Computed values

[GFN1-xTB (tight binding)] B6N5P [R32] (remark: without LO-TO splitting): top zone-centre optical mode = 1376 cm-1
[DFT (r2SCAN)] YAl7N8 [P4/mmm], at 4.5 GPa: calculated band gap = 0.67 eV
[DFT (PBE)] CuZn5O6 [Cm] (remark: doubtful): density of states N(E) averaged over approximately EF ± 0.4 eV = 0.261 states/eV per atom, spin polarization around the Fermi energy = -63.43 %
[DFT (PBE)] B4Fe7Ni [Amm2], external pressure of 2.5 GPa: length of lattice vector a = 4.209 Å, cell parameter along the b axis = 7.101 Å, unit-cell edge length c = 7.139 Å, crystallographic density Dx = 7.673 g/cm^3, average nearest-neighbour interatomic distance = 2.113 Å
[DFT (PBEsol)] AlGa2In2N5 [C222_1] (remark: doubtful: it includes the strain energy of another functional's geometry): energy relative to the Imm2 ordering = 0.014 meV/atom
[rigid-ion Morse (force field)] MgO6Si2Zn [R3]: isotropic shear modulus μ (Hill approximation) = 78.39 GPa, VRH Young's modulus = 207.2 GPa, C11 = 369.4 GPa, C12 = 160.0 GPa, C13 = 82.17 GPa, C33 = 364.0 GPa
[r²SCAN+rVV10] cubic germanium monoselenide: mean atomic volume = 21.9 Å³ per atom; vs experimental value: GeSe (Pnma): volume 22.91 Å³/atom (diffraction)
[LDA+SOC] manganese phosphorus triselenide [R-3]: largest local spin magnetic moment μ_spin = 4.113 μB; vs experimental value: ordered moment 4.67 μB (for Mn, give or take 0.15, at 15 K, by neutron total scattering, on a powder)
[DFT (r2SCAN)] Br3I3Na2Sn [Fmm2]: effective mass of electrons = 0.47 m_0
[DFT (PBEsol)] CdBi5 [P-62m], at 6 GPa (remark: doubtful): density of states N(E) averaged over approximately EF ± 0.2 eV = 0.546 states/eV per atom
[LAK] silicon carbide [P-6m2] (remark: doubtful: it includes the strain energy of another functional's geometry): formation energy from the elements = 1.27 eV/atom; vs experimental value: SiC (β, cubic, F-43m): formation enthalpy -65.3 kJ/mol (298 K)
[DFT (PBEsol)] Ge6SSe3Te2 [Cm]: Debye temperature from elastic wave velocities = 271.4 K
[DFT (LDA)] MoReS4, two-dimensional (2D) nanosheet: density of states N(E) averaged over approximately EF ± 0.2 eV = 0.549 states/eV per atom
[DFT (PBE)] FeMo [R-3m] (remark: not the ground state): mean atomic volume = 13.6 Å³ per atom
[DFT (PBEsol)] CuO6Pb2W [I4/m], uniaxial strain ∥ [001]: +1%: mean ε_trans = -0.277 %
[DFT (PBE)] Cd2S3SeZn2 [P3m1]: mean atomic volume = 24.1 Å³ per atom
[DFT (PBEsol)] EuGe2Zn2 [P4/nmm]: largest local spin magnetic moment μ_spin = 6.547 μB
[DFT (PBEsol)] PtPd4RuSi3 [Pm]: density of states N(E) averaged over approximately EF ± 0.2 eV = 0.394 states/eV per atom
[PET-OMat-S (machine-learned potential)] C2NbTa2V [P3m1]: formation energy from the elements = -0.54 eV/atom
[PET-OMat-S (machine-learned potential)] lutetium tritelluride, two-dimensional (2D) nanosheet: min. optical phonon freq. at Γ (imag. as negative) = 21.98 cm-1
[DFT (PBEsol)] CoNiSi2Ti2 [Amm2], +3% biaxial (010) strain at constant perpendicular cell length: average nearest-neighbour interatomic distance = 2.426 Å, shortest center-to-vertex distance in the Co coordination polyhedron = 2.328 Å, first-shell Co bond distance (max.) = 2.974 Å
[DFT (r2SCAN)] cubic potassium tantalum oxide (remark: doubtful): harmonic average of the effective mass of holes over crystal directions = 1.450 m_0
[DFT (PBEsol)] aluminium tantalate [P-4m2], external pressure of 4 GPa: mean atomic volume = 9.6 Å³ per atom; vs experimental value: AlTaO4 (C2/m) at ambient pressure: volume 11.73 Å³/atom (diffraction)
[DFT (r2SCAN)] Au4Ru [R-3m], (0001) plane strained biaxially by +1.5%: magnetization M = 0.31 μ_B/atom
[RPBE+U] BeCdSSe [P3m1]: harmonic average of the effective mass of holes over crystal directions = 0.392 m_0
[SevenNet-0 (machine-learned potential)] LiNbO3 [R3], R3 order with 43% unlike pairs: energy relative to the R3c ordering = 118.4 meV/atom
[HSE06@PBE] C6PbSi5 [P31m]: calculated minimum direct band gap = 3.490 eV
[PBE+D3(BJ)] MoNbS4 [Pm]: formation energy from the elements = -1.10 eV/atom
[DFT (PBEsol)] AlFMnO5Sr2 [Pmmm] (remark: not the ground state): isotropic shear modulus μ (Hill approximation) = 113.8 GPa, VRH Young's modulus = 278.9 GPa, largest local spin magnetic moment μ_spin = 2.317 μB, νH = 0.226, longitudinal acoustic velocity (polycrystalline average) = 7.678 km/s, speed of sound (shear waves, polycrystal) = 4.568 km/s
[DFT (PBEsol)] IP2SrTa [Ima2]: formation energy from the elements = -0.75 eV/atom
[PET-MAD-S 1.6+D3(BJ) (machine-learned potential)] gamma-indium monoselenide [R3m], uniaxial strain ∥ [11-20]: +1.5%: min. optical phonon freq. at Γ (imag. as negative) = 36.26 cm-1
[DFT (r2SCAN)] CdMgSe2 [R3m], (10-10) plane strained biaxially by -1%: min. optical phonon freq. at Γ (imag. as negative) = 43.32 cm-1, mean high-frequency relative permittivity = 5.215, static refractive index n(0) averaged over directions = 2.284